Simulation summary

GGA-PBE gives Ba2IrZn3As4 (barium iridium zinc arsenide) (C2/m, No. 12) a magnetization M of 0.0 μB/atom.
r²SCAN gives CdZn3S4 (P-43m) a bulk modulus of 73 GPa.
r2SCAN+rVV10 gives Li2GeC3Br4 (P-3m1, No. 164) an atomic volume of 22 Å^3/atom.
HSE gives Mg(BrO3)2 (Fdd2, No. 43) a computed smallest direct band-gap energy Eg,dir of 5.74 eV.
GGA-PBEsol predicts that BeAl2O4 (beryllium aluminum oxide) (Fd-3m, No. 227) (compare: structure) has a PBEsol band gap of 6.55 eV. Measurements on BeAl2O4 (Pnma) find a band gap of 9.0 eV (single crystal, 300 K, estimate from VUV reflection and luminescence excitation spectra).
r²SCAN gives Mn3NiPt2Sb3 (Imm2) a magnetization M of 1.4 μB/atom.
HSE predicts that K2Ti2O5 (C2/m) has a magnetization M of 0.0 μB/atom.
DD-r2SCANH with spin-orbit coupling predicts that double perovskite Cs2AgInF6 (Fm-3m) has a computed energy band gap of 6.8 eV.